| Compound | Symmetry | System | Functional | Result | lab value |
|---|---|---|---|---|---|
| pyrochlore Lu2Sn2O7 | - | neutral vacancy on the oxygen sublattice | r²SCAN | change in net magnetic moment per vacancy 0.00 Bohr magnetons | - |
| AlTiCS2 | Cmcm | - | PBEsol | net magnetization 0.00 μB/atom | - |
| CuO2 | Pnnm | - | r²SCAN+U+rVV10 | cell volume per atom 9.7 Å3/atom | CuO2 (Fmmm): volume = 18.93 Å³/atom (diffraction) |
| Ti35N36 | P2/m | - | r²SCAN | cell volume per atom 9.6 Å3/atom | - |